DFT results

When LiCuGa2Se3S [Cm, no. 8] is calculated with DFT-PBEsol, the mean atomic volume is 21.1 Å^3/atom.

When Mo2IrRh intermetallic [P4/mmm, no. 123] is calculated with PET-MAD-S 1.6 (machine-learned potential), the lowest zone-centre optic mode frequency (negative when imaginary) is 122.1 cm^-1.

When Al5P3Bi2 [R3m, no. 160] is calculated with BEEF-vdW, the ΔE_f is -0.22 eV atom⁻¹.

When WMoSn intermetallic [I4/mmm, no. 139] is calculated with SevenNet-0 (machine-learned potential) (remark: doubtful: it relaxed to a cell whose proportions differ from the given one's by over 8%; without LO-TO splitting), the top zone-centre optical mode is 176 cm^-1.

We ran DFT (LDA) on cadmium selenide (CdSe) [R-3m, no. 166] and found that its mean atomic volume is 26.3 Å^3/atom. In experiments on CdSe (P63mc), the volume is 28.05 Å³/atom (diffraction).

When Cd6Se5S [P31m] is calculated with DFT-r2SCAN, the average κ_L at 300 K is 7.141 W/(m·K), the κ_lat ⊥ c at 300 K is 6.931 W/(m·K), the lattice thermal conductivity κ_L along c at 300 K is 7.562 W/(m·K) and the orientation-averaged phonon thermal conductivity at 300 K for isotopically pure material is 7.294 W/(m·K).

We ran DFT-HSE06 on vanadium titanium molybdenum silicide (V2TiMoSi4) [Pmm2, no. 25] (remark: doubtful: it relaxed to a cell whose proportions differ from the given one's by over 8%) and found that its mean atomic volume is 13.7 Å^3/atom.

We ran r²SCAN+D3(BJ)-ATM on In4Bi3SbS12 [Pm, no. 6] and found that its electron effective mass is 0.41 mₑ.

When TlHF2 [R-3m, no. 166] (ε_[0001] = -0.5%, uniaxial) is calculated with DFT-r2SCAN, the length of lattice vector a is 4.290 Å, the lattice constant c is 14.61 Å, the D_calc is 5.207 g cm⁻³, the average distance from each atom to its closest neighbor is 1.552 Å, the minimum first-shell coordination distance d_min of Tl is 2.796 Å and the maximum distance from Tl to its first-shell neighbors is 2.796 Å.

When Sr4O2I3Br [Cm, no. 8] is calculated with DFT-r2SCAN, the D_calc is 4.507 g cm⁻³, the average distance from each atom to its closest neighbor is 2.757 Å, the length of lattice vector a is 14.84 Å, the b is 6.466 Å, the lattice constant c is 7.480 Å and the β angle of the conventional unit cell is 120.1 degrees.

When H2InBr5 [P1, no. 1] is calculated with r²SCAN+D3(BJ), the ΔE_f is -0.76 eV atom⁻¹.

When francium lutetium sulfide (FrLuS2) [P63/mmc, no. 194] is calculated with HSEsol, the calculated smallest valence-to-conduction band gap at the same k-point is 3.107 eV.

We ran DFT-PBEsol on In3AlSb2As2 [Pmm2, no. 25] and found that its ΔE_f is -0.14 eV atom⁻¹.

When BaZnBO3F [P-6, no. 174] (+1% (11-20) biaxial strain) is calculated with DFT-HSE06, the calculated smallest valence-to-conduction band gap at the same k-point is 5.998 eV.

We ran DFT-PBEsol on AgS [C2/m] and found that its mean atomic volume is 18.6 Å^3/atom.

We ran DFT-HSE06 on Sr2Au2NiO2Se2 [I4/mmm, no. 139] (remark: doubtful) and found that its largest single-site spin moment (m_max) is 0.005 μB.

When Pt2P3N [P21] (-4.5% uniaxial strain along [010]) is calculated with DFT-HSE06, the calculated electronic band gap is 0.70 eV.

We ran r²SCAN+SOC on ordered AgGa1.5Al1.5 [R32, no. 155] and found that its calculated electronic band gap is 0.00 eV.

When HfTi2SiC4 [P3m1, no. 156] (+1.6% (0001) biaxial strain) is calculated with r²SCAN+D3(BJ)-ATM, the mean atomic volume is 13.1 Å^3/atom.

We ran DFT-r2SCAN on lithium hafnium bromide (Li2HfBr6) [R-3, no. 148] and found that its D_calc is 4.420 g cm⁻³, its average distance from each atom to its closest neighbor is 2.646 Å, its length of lattice vector a is 6.711 Å, its lattice constant c is 19.41 Å and its average distance between Li and its 3 nearest neighbours is 2.738 Å.

We ran PET-MAD-S 1.6+D3(BJ) (machine-learned potential) on mercury gallium bromide (HgGaBr4) [P-1, no. 2] (at a pressure of 4.5 GPa) (remark: without LO-TO splitting) and found that its top zone-centre optical mode is 304 cm^-1.

We ran HISS on La3Bi6Sb2As [C2/m, no. 12] and found that its mean atomic volume is 29.5 Å^3/atom.

When thallium indium sulfide (TlInS) [Cmcm, no. 63] (-0.8% (001) biaxial strain) is calculated with DFT (LDA), the calculated electronic band gap is 0.00 eV.

We ran DFT-HSE06 on PtAu4 intermetallic [I4/m, no. 87] and found that its mean density of states in a window of roughly ±0.2 eV centred on E_F is 0.265 states/eV per atom.